B₆Co₂₀V₃ (Fm3̄m) | DFT (r2SCAN) | rigidity modulus: 116 GPa | Young's modulus (Y): 301 GPa
Cd₂GeSeTe₂ (R3m) | r2SCAN+rVV10 | rigidity modulus: 17 GPa | Young's modulus (Y): 44 GPa
Au₂Li₄Te₃ (P3̄m1) | r2SCAN+D4 | rigidity modulus: 13 GPa | Young's modulus (Y): 36 GPa
As₂Sc₃Te (P3̄m1) | r2SCAN+rVV10 | rigidity modulus: 58 GPa | Young's modulus (Y): 141 GPa
Be₆PdPtTe₈ (Pmm2) | r2SCAN+rVV10 | rigidity modulus: 22 GPa | Young's modulus (Y): 59 GPa
Cu₄O₄PbSr (P1̄) | r2SCAN+U | rigidity modulus: 17 GPa | Young's modulus (Y): 47 GPa
Mg₄N₃O₃Ti₂ (P3̄m1) | DFT (PBEsol) | rigidity modulus: 152 GPa | Young's modulus (Y): 362 GPa
Nd2BiN2 (I4/mmm) | r2SCAN+rVV10 | rigidity modulus: 16 GPa | Young's modulus (Y): 42 GPa
LiSc2Zn4Al (P4/mmm) | DFT (PBEsol) | rigidity modulus: 42 GPa | Young's modulus (Y): 108 GPa
Rb2PbCdBr4Cl2 (P21/c) | r2SCAN+rVV10 | rigidity modulus: 10 GPa | Young's modulus (Y): 26 GPa
BaCu₂ (P6/mmm) | r2SCAN+rVV10 | rigidity modulus: 22 GPa | Young's modulus (Y): 56 GPa
sulvanite-type Cu₃Se₄Ta | DFT (r2SCAN) | rigidity modulus: 24 GPa | Young's modulus (Y): 60 GPa
Ir₃LuSi₇ (R3̄c) | DFT (r2SCAN) | rigidity modulus: 133 GPa | Young's modulus (Y): 324 GPa
OsTe₄W₂ (P1) | r2SCAN+rVV10 | rigidity modulus: 29 GPa | Young's modulus (Y): 72 GPa
FeSi (Pm-3m) | DFT (r2SCAN) | rigidity modulus: 138 GPa | Young's modulus (Y): 355 GPa [lab value: FeSi (P213): shear modulus = 116.5 GPa (ultrasonic interferometry with synchrotron X-rays), Young's modulus = 312 GPa (polycrystal, 273 K, flexural resonance)]
BaNa₂O (P4/nmm) | DFT (r2SCAN) | rigidity modulus: 11 GPa | Young's modulus (Y): 27 GPa
In₂LiS₄ (Fd3̄m) | DFT (LDA) | rigidity modulus: 11 GPa | Young's modulus (Y): 31 GPa
Be₂Ni₃Zn (P4/mmm) | DFT (r2SCAN) | rigidity modulus: 98 GPa | Young's modulus (Y): 251 GPa
Ni5Al6O14 (Cmmm) | DFT (r2SCAN) | rigidity modulus: 110 GPa | Young's modulus (Y): 281 GPa
Rb₂S₄ScY (R3̄m) | DFT (r2SCAN) | rigidity modulus: 30 GPa | Young's modulus (Y): 76 GPa
F₈Mo₂Zn (P1̄) | r2SCAN+U | rigidity modulus: 21 GPa | Young's modulus (Y): 53 GPa
trirutile O₆Ta₂V | r2SCAN+U | rigidity modulus: 93 GPa | Young's modulus (Y): 243 GPa
Cu₂Hf₂Nb₃ (I4/mmm) | DFT (r2SCAN) | rigidity modulus: 40 GPa | Young's modulus (Y): 111 GPa
NTa₂Zr (P4/nmm) | DFT (r2SCAN) | rigidity modulus: 81 GPa | Young's modulus (Y): 216 GPa